Simulation summary

PBEsol run on GeSiO4 (space group C2), -1.5% uniaxial strain along [001], other dimensions held finished: mean nearest-neighbour distance = 1.673 Å, shortest Si–neighbor distance in the first coordination shell = 1.617 Å, maximum first-shell bond length around silicon = 1.628 Å
PBE run on BeCd₂SeTe₂ (space group P3m1) finished: E_form = -0.45 eV/atom
PET-OMat-S (machine-learned potential) run on MoNiCu (space group P3m1) finished: atomic volume = 13.0 Å^3/atom
SevenNet-l3i5 (machine-learned potential) run on CrTiHfN3 (space group P3m1) finished: elastic tensor component C44 = 80.63 GPa, Poisson's ratio (Hill) = 0.347, speed of sound (longitudinal, polycrystalline) = 5.653 km/s, S-wave velocity of the polycrystalline material = 2.735 km/s, Debye characteristic temperature from elastic data = 424.6 K
r2SCAN run on AlB2-type TaB2 (space group P6/mmm) finished: atomic volume = 9.1 Å^3/atom; vs experiment: volume 8.93 Å³/atom (diffraction)
r2SCAN run on SnIn (space group P6₃/mmc) finished: atomic volume = 29.0 Å^3/atom
PBE run on Pd finished: D(E) averaged from about 0.2 eV below to about 0.2 eV above EF = 2.243 states/eV per atom, mean carrier speed at the Fermi energy = 2.750 10⁵ m/s, isotropic shear modulus μ (Hill approximation) = 45.71 GPa, E_VRH = 125.8 GPa, elastic tensor component C11 = 201.8 GPa, elastic tensor component C12 = 152.7 GPa; vs experiment: shear modulus 43.6 GPa (fcc, 298 K, annealed), Young's modulus 121 GPa (isotropic mean value), C11 226.2 GPa (280 K), C12 176.04 GPa (fcc, single crystal, 300 K, adiabatic)
PET-OMAD-S+D3(BJ) (machine-learned potential) run on ordered AlSe₀.₇₅S₀.₂₅ (space group P3m1), uniaxial strain ∥ [112̄0]: +0.5% finished: atomic volume = 22.7 Å^3/atom
HSE06 run on Cd₂HgSTe₂ (space group P3m1), using the HgZn₂STe₂ cell parameters finished: computed bandgap energy = 0.47 eV
B3LYP run on ZrSi₃O₈ (space group Cmmm), using the GeSi₃O₈ cell parameters finished: computed minimum direct energy gap = 5.387 eV
PBEsol run on hexagonal LaCl3 (space group P63/m), -2.4% biaxial strain in the (0001) plane finished: unit cell dimension a = 7.249 Å, lattice constant c = 4.402 Å, mass per unit volume = 4.066 g/cm³, mean nearest-neighbour distance = 2.874 Å, shortest Cl–neighbor distance in the first coordination shell = 2.874 Å, maximum first-shell bond length around chlorine = 2.930 Å; vs experiment: unstrained LaCl3 (P63/m): density 3.84 g/cm³ (298 K); unstrained LaCl3 (hexagonal, P63/m): a = 7.483, c = 4.364 Å
r2SCAN run on TiTaAl6 (space group C2/m) finished: mean Ta-site bond distance (CN = 12) = 2.819 Å
PBE run on Pb2LaNbO6 (space group C2/m) finished: mean Pb-site bond distance (CN = 5) = 2.603 Å
PBEsol run on HfSi (space group Cmcm) finished: D(E) averaged from about 0.4 eV below to about 0.4 eV above EF = 0.373 states/eV per atom
rSCAN run on ordered Ti₀.₅Zr₀.₅O₂ (space group R3̄m) (remark: doubtful) finished: electron effective mass m* = 2.22 m_0
LDA run on Pb2CoZnSe4 (space group P4/mmm) (remark: doubtful) finished: magnetization M = 0.20 μB per atom